{"compound": "tetragonal Be2Zn3SSe4 (100)", "space_group": "I-4m2", "system": "3.8 Å thick layer", "method": "HISS", "calculated VBM–CBM gap [eV]": 3.9}
{"compound": "monoclinic HfZrTiPtS8", "space_group": "P2/m", "method": "PBEsol0", "calculated VBM–CBM gap [eV]": 2.0}
{"compound": "tetragonal FeCoPd2P2", "space_group": "P-4m2", "method": "HSE06", "calculated VBM–CBM gap [eV]": 0.0}
{"compound": "tetragonal Sr2Cu2ZnO2S2", "space_group": "I4/mmm", "experiment": "band gap 2.7 eV", "method": "r²SCAN", "calculated VBM–CBM gap [eV]": 1.3}
{"compound": "monoclinic Zr2TaTe6", "space_group": "C2/m", "method": "HISS", "calculated VBM–CBM gap [eV]": 0.0}
{"compound": "rhombohedral Hf2WTiC4 (11-20)", "space_group": "R3m", "system": "4.7 Å thick layer", "method": "r²SCAN", "calculated VBM–CBM gap [eV]": 0.0}
{"compound": "Y5GaAl4", "space_group": "P4/mmm", "method": "PBEsol", "calculated VBM–CBM gap [eV]": 0.0}
{"compound": "rhombohedral Zr5SeO7", "space_group": "R3m", "method": "BLYP", "calculated VBM–CBM gap [eV]": 0.0}
{"compound": "In3GaTeSe2S", "space_group": "P2/m", "method": "HSE06+D3", "calculated VBM–CBM gap [eV]": 1.2}
{"compound": "HfCo6Zn5", "system": "slab cut parallel to the (010) plane, ~12 Å thick ({110} of the parent cubic lattice), outermost Zn replaced by Li", "method": "r²SCAN", "remark": "doubtful", "calculated VBM–CBM gap [eV]": 0.0}
{"compound": "InVO4", "space_group": "I41/a", "method": "DD-r²SCANH", "calculated VBM–CBM gap [eV]": 3.5}
{"compound": "tetragonal Zr3NbPd2 (110)", "space_group": "P4/mmm", "system": "9.5 Å thick layer", "method": "HSE06", "calculated VBM–CBM gap [eV]": 0.0}
{"compound": "Ag5Al", "system": "slab cut parallel to the (10-10) plane, film thickness ca. 9 Å, Miller–Bravais indices {11-20} in the hexagonal parent, Au substitution at the outermost Ag positions", "method": "HSE03", "calculated VBM–CBM gap [eV]": 0.0}
{"compound": "monoclinic Mg2ZnCd3SeSTe4", "space_group": "Cm", "method": "HSE12s", "calculated VBM–CBM gap [eV]": 2.0}
{"compound": "rhombohedral ordered Mg0.25Hg0.5Zn0.25S", "space_group": "R3m", "method": "HSE06", "calculated VBM–CBM gap [eV]": 1.5}
{"compound": "W2PtPd3", "system": "slab cut parallel to the (110) plane, ≈9-Å-thick layer with the outermost Pd substituted by Ag, indices in the ordered crystal's lattice basis", "method": "optB86b-vdW", "calculated VBM–CBM gap [eV]": 0.0}
{"compound": "trigonal ZrTa2SiC4", "space_group": "P3m1", "method": "HSE06", "calculated VBM–CBM gap [eV]": 0.0}
{"compound": "orthorhombic Sr2AgZn (010)", "space_group": "Amm2", "system": "9.1 Å thick layer", "method": "MS0", "calculated VBM–CBM gap [eV]": 0.0}
{"compound": "Zr5GaSn2", "space_group": "I4/mcm", "system": "(101) surface, 12.2 Å film", "method": "HSE06", "calculated VBM–CBM gap [eV]": 0.0}
{"compound": "monoclinic Ti6N5", "space_group": "C2/m", "method": "HISS", "calculated VBM–CBM gap [eV]": 0.0}
{"compound": "monoclinic Mo4ReS8Se2", "space_group": "Cm", "system": "freestanding sheet, 1-layer", "method": "HSE06+D3(BJ)", "calculated VBM–CBM gap [eV]": 0.0}
{"compound": "TbAl2Si2", "space_group": "P-3m1", "method": "HISS", "calculated VBM–CBM gap [eV]": 0.0}
{"compound": "orthorhombic CsGeSb", "space_group": "Cmc21", "method": "HSE06", "calculated VBM–CBM gap [eV]": 0.5}
{"compound": "Ru4Ir5", "space_group": "I4/mmm", "system": "(100) surface, 8.1 Å film", "method": "r²SCAN", "calculated VBM–CBM gap [eV]": 0.0}
{"compound": "orthorhombic Li2TlAsSe2S2", "space_group": "Fmm2", "method": "AM05", "calculated VBM–CBM gap [eV]": 1.0}
{"compound": "monoclinic Ca3YZr2N6 (010)", "space_group": "C2/m", "system": "15.1 Å thick layer", "method": "LDA", "calculated VBM–CBM gap [eV]": 0.0}
{"compound": "NbW3S7Se", "space_group": "Cm", "system": "sheet, 2 layers", "method": "r²SCAN+D3(BJ)", "calculated VBM–CBM gap [eV]": 0.0}
{"compound": "Pd3Se2", "space_group": "R32", "method": "HSE06", "calculated VBM–CBM gap [eV]": 0.0}
{"compound": "AgZn2TlS4", "space_group": "I-42m", "method": "HSE06", "calculated VBM–CBM gap [eV]": 1.5}
{"compound": "TiAl3 (titanium trialuminide)", "system": "slab cut parallel to the (111) plane, ≈11-Å-thick layer", "method": "PBEsol+DMFT", "calculated VBM–CBM gap [eV]": 0.0}
{"compound": "hexagonal GdCd2 (11-20)", "space_group": "P6/mmm", "system": "4.9 Å thick layer", "method": "HSE06", "calculated VBM–CBM gap [eV]": 0.0}
{"compound": "monoclinic TiMo2NbC4", "space_group": "C2/m", "method": "HSE06", "calculated VBM–CBM gap [eV]": 0.0}